[PBEsol+DMFT] Ag2ZnTiTe4 in I-4: maximum dynamically screened moment of a d shell in the paramagnetic state = 0.000 μ_B, instantaneous d-shell moment (maximum over sites) = 1.549 μ_B
[PET-OMAD-S (machine-learned potential)] ZrTi2Ru3 in P4/mmm (remark: without LO-TO splitting): highest optical phonon frequency at Γ = 351 cm⁻¹
[DFT-r2SCAN] CoNiAgCu in Pmm2: E_form = 0.3 eV/atom
[DFT-PBEsol] Ta3AsP2 in P-6m2: min. optical phonon freq. at Γ (imag. as negative) = 127.3 cm⁻¹
[DFT-PBEsol] NiPtBr6 in R-3 (remark: not the ground state): net spin moment = 0.2 μB/atom
[SevenNet-0 (machine-learned potential)] CrB-type NbB in Cmcm, +0.8% biaxial strain in the (001) plane: atomic volume = 12 Å^3/atom; vs lab value: unstrained NbB (Cmcm): volume 11.39 Å³/atom (diffraction)
[DFT-PBEsol] LiCdBO3 in P-1: calculated energy band gap = 2.5 eV
[SG4] KRbAl2S4 in Pm: highest phonon frequency at q = 0 for the cell used in the calculation = 532.0 cm⁻¹
[BEEF-vdW] D1a MoNi4: atomic volume = 12 Å^3/atom; vs lab value: volume 11.66 Å³/atom (diffraction)
[DFT-r2SCAN] PtCu2In in I-4m2: electronic DOS in a window of about ±0.2 eV centered on the Fermi energy = 0.316 states/eV per atom, Fermi-surface average of v_F = 8.954 10⁵ m/s, direction-averaged ω_p = 7.046 eV, in-plane Drude plasma frequency = 6.319 eV, Drude plasma energy ħω_p along the c axis = 8.312 eV, directionally averaged resistivity–mean free path product = 9.745 10⁻¹⁶ Ω m²
[DFT-HSE06] LaZn3Al in I4mm: second-order elastic constant C33 = 112.9 GPa, second-order elastic constant C44 = 53.73 GPa, Poisson's ratio (Voigt–Reuss–Hill average) = 0.215, longitudinal wave velocity of the polycrystalline aggregate = 4.772 km/s, transverse wave speed c_T in a polycrystalline solid = 2.875 km/s, elastic Debye temperature θ_D = 347.5 K
[DFT-PBEsol] Hf3NbSn2 in Amm2 (remark: doubtful: it relaxed to a cell whose proportions differ from the given one's by over 8%): atomic volume = 20 Å^3/atom
[DD-r2SCANH] Ce2N2Se in P-3m1, (0001) plane strained biaxially by -3%: calculated energy band gap = 1.6 eV
[DFT-r2SCAN] rock-salt MgSe (remark: without LO-TO splitting): highest optical phonon frequency at Γ = 183 cm⁻¹
[DFT-r2SCAN] MgZn3TeS2Se in Amm2 (remark: doubtful): total (electronic + ionic) dielectric constant = 9
[DFT-PBEsol] BaSrRh4Ge2As2 in Amm2: B_0 = 73 GPa
[DFT-HSE06] SrPtO3 in P63mc: calculated smallest direct gap = 3.901 eV
[DFT-PBEsol] LaRu2B2 in Fddd: atomic volume = 15 Å^3/atom
[HSE12] Co7Ga in Fm-3m (remark: doubtful: the cell isn't fully relaxed): calculated energy band gap = 0.0 eV
[DFT-PBEsol] SrO3 in Aea2: total (electronic + ionic) dielectric constant = 10
[DFT-r2SCAN] Mg2GaGe in C2: electronic DOS in a window of about ±0.4 eV centered on the Fermi energy = 0.179 states/eV per atom, highest phonon frequency at q = 0 for the cell used in the calculation = 289.2 cm⁻¹
[DFT-r2SCAN] InGa2As2Sb in Cm: unit cell dimension a = 13.94 angstrom, unit cell dimension b = 4.217 angstrom, c lattice constant = 5.984 angstrom, theoretical density = 5.483 g/cm³, avg. NN distance r_NN = 2.517 angstrom, mean As–neighbor distance (4 nearest neighbors) = 2.540 angstrom
[DFT-HSE06] Au2Si in Fm-3m: electronic DOS in a window of about ±0.2 eV centered on the Fermi energy = 0.309 states/eV per atom, Fermi-surface average of v_F = 13.65 10⁵ m/s
[PET-OMat-S (machine-learned potential)] TaPt in P4/nmm, (100) plane strained biaxially by +3% (remark: without LO-TO splitting): highest optical phonon frequency at Γ = 179 cm⁻¹